Simulation summary

At the rVV10 level, RbClO3 (space group R3m) shows a mean atomic volume of 17.1 Å^3/atom. As measured, it has a volume of 17.51 Å³/atom (diffraction).
At the optB86b-vdW level, K2SiO3 (space group P21/c) shows a mean atomic volume of 16.6 Å^3/atom. As measured, it has a volume of 16.80 Å³/atom (diffraction).
At the PET-MAD (a learned potential that was trained on r2SCAN), at its own relaxed structure and not DFT's level, B2 MgLa shows a mean atomic volume of 31.6 Å^3/atom. As measured, it has a volume of 31.29 Å³/atom (diffraction).
According to rVV10, indium(I) iodide (space group Cmcm, orthorhombic) has a mean atomic volume of 38.4 Å^3/atom. In the lab, InI (Cmcm) shows a volume of 37.35 Å³/atom (diffraction).
At the r2SCAN0 level, InRbS2 (space group C2/c, monoclinic) shows a mean atomic volume of 29.8 Å^3/atom. In the lab, it shows a volume of 29.33 Å³/atom (diffraction).
At the AM05 level, Cu2SrO2 (space group I41/amd, tetragonal) shows a mean atomic volume of 14.5 Å^3/atom.
According to r2SCAN+rVV10, at 300 K with vibrations, rock-salt YSb (space group Fm-3m) has a mean atomic volume of 29.8 Å^3/atom. Experiment gives it a volume of 29.28 Å³/atom (diffraction).
At the HSEsol level, La3Te4 (space group I-43d) shows a mean atomic volume of 31.1 Å^3/atom. In the lab, it shows a volume of 31.79 Å³/atom (diffraction).
At the PBEsol, at 300 K with vibrations, on the crystal relaxed again in that level, B2 NiAl (space group Pm-3m) shows a mean atomic volume of 11.9 Å^3/atom. In experiments on it, the volume is 11.96 Å³/atom (diffraction).
At the PET-OMat (a learned potential that was trained on PBE), at its own relaxed structure and not DFT's level, cubic Laves phase yttrium dialuminide shows a mean atomic volume of 20.4 Å^3/atom.
According to optB86b-vdW, Heusler Pd2LiGe has a mean atomic volume of 13.7 Å^3/atom.
At the AM05 level, B2 AuSc shows a mean atomic volume of 18.9 Å^3/atom. Experiment gives it a volume of 19.14 Å³/atom (diffraction).